Computed values

rVV10 predicts that monoclinic GaAlS₂Se [No. 8] has a min. optical phonon freq. at Γ (imag. as negative) of 87.74 1/cm.

PET-OMat-S (machine-learned potential) predicts that orthorhombic Cd₃Zn₂Se₂Te₃ [No. 44] (-2% biaxial strain in the (010) plane) (remark: without LO-TO splitting) has a highest phonon wavenumber at q = 0 (without LO–TO splitting) of 192 1/cm.

r²SCAN predicts that cubic Sr₂HfAlO₆ [No. 225] has a theoretical density of 6.438 g/cm^3, a mean NN distance of 2.091 Å, a lattice parameter a of 7.894 Å and an average of the 6 shortest interatomic distances from the Hf site of 2.051 Å.

r²SCANh gives delafossite copper(I) gallium oxide (at 10 GPa) a calculated lowest direct band-gap energy E_dir of 3.599 eV. In experiments on CuGaO2 (Pna21) at ambient pressure, the band gap is 1.47 eV (powder, diffuse reflectance absorption edge).

PBEsol predicts that Sr2ZrPbO6 [R3] has a bulk modulus B_0 of 132 GPa.

HSE06 predicts that orthorhombic TaVGe [No. 69] (on the lattice of TaNbGe) has a density of states within about 0.2 eV of the Fermi energy of 0.425 states/eV per atom.

HSE06 predicts that Sr2WO5 [C2/c] (+2.4% biaxial strain in the (001) plane) has a distance from W to its farthest first-shell neighbor of 1.918 Å and a perpendicular strain ε_⊥ along the (001) normal of -1.099 %.

LDA gives rhombohedral Ga₂GeS [No. 166] (on the lattice of Sc2GeS) a density of states within about 0.2 eV of the Fermi energy of 0.436 states/eV per atom and a mean magnitude of the group velocity on the Fermi surface of 8.303 10⁵ m/s.

r²SCAN predicts that tetragonal Y₂AuO₂ [No. 139] has a ρ_0 × λ (∥ c) of 1917 10⁻¹⁶ Ω m².

HSE06 gives Ca2PtGaN [P4/mmm] a cell volume per atom of 19 Å3/atom.

GFN1-xTB (tight binding) gives orthorhombic SnSi₃ [No. 63] a cell volume per atom of 24 Å3/atom.

HSE06 predicts that monoclinic TiWGeSi₃ [No. 5] has a calculated bandgap of 0.0 eV.

PBEsol predicts that monoclinic Rb₄HIBr₂ [No. 10] has a heat of formation of -1.3 eV atom⁻¹.

rVV10 predicts that NbTe2Br2 [P-1] (+3% biaxial strain in the (001) plane) has a cell volume per atom of 31 Å3/atom.

r²SCAN+D4 gives hexagonal RbLaO₂ [No. 194] a conduction-band effective mass of 0.79 m_e.

PBEsol+DMFT gives LaNiO3 [Imma] (+1.5% shear strain between [010] and [001]) a largest paramagnetic-state d-shell local moment at long times of 0.542 μB, a largest instantaneous d-shell moment m_inst of 1.342 μB and a mass enhancement m*/m of 2.632.

PBEsol+DMFT predicts that VSn [R-3m] has a largest paramagnetic-state d-shell local moment at long times of 1.447 μB, a largest instantaneous d-shell moment m_inst of 2.418 μB and a mass enhancement m*/m of 2.531.

LDA predicts that hexagonal Cd₂MnS₃ [No. 186] (remark: not the ground state; doubtful: it includes the strain energy of another functional's geometry) has a heat of formation of -0.5 eV atom⁻¹.

r²SCAN predicts that monoclinic Pb₄Se₃S₅ [No. 8] has a density of states within about 0.4 eV of the Fermi energy of 0.402 states/eV per atom, a maximum phonon frequency at Γ (simulation cell) of 263.0 1/cm and an alloy formation enthalpy from the Fd3̄m parent compounds PbS₂ and PbSe₂ of 1.149 meV/atom.

vdW-DF3-opt2 predicts that orthorhombic Ti₂CuAl [No. 38] has a heat of formation of -0.2 eV atom⁻¹.

r²SCAN+rVV10 gives hexagonal Nb₂ZnC [No. 194] (-1% biaxial strain in the (10-10) plane) a cell volume per atom of 14 Å3/atom.

r²SCAN gives monoclinic MgCd₂C₃N₆ [No. 12] a conduction-band effective mass of 0.68 m_e.

PBEsol gives tetragonal Nb₂PdNiZn₂In₂ [No. 115] a density of states within about 0.2 eV of the Fermi energy of 0.859 states/eV per atom, a G_Hill of 26.62 GPa, an isotropic Young's modulus in the Voigt–Reuss–Hill (VRH) scheme of 75.27 GPa, a stiffness matrix element C11 of 198.3 GPa, a stiffness matrix element C12 of 114.8 GPa and a stiffness matrix element C13 of 139.5 GPa.

r²SCAN gives trigonal ScGa₃Al₄N₈ [No. 156] a min. optical phonon freq. at Γ (imag. as negative) of 58.32 1/cm, an isotropic average of the lattice thermal conductivity tensor at 300 K of 95.09 W/mK, an in-plane (⊥ c) lattice thermal conductivity at 300 K of 122.8 W/mK, a c-axis component of the lattice thermal conductivity tensor at 300 K of 39.77 W/mK and a lattice thermal conductivity (κ_xx + κ_yy + κ_zz)/3 at 300 K with one isotope per element of 99.66 W/mK.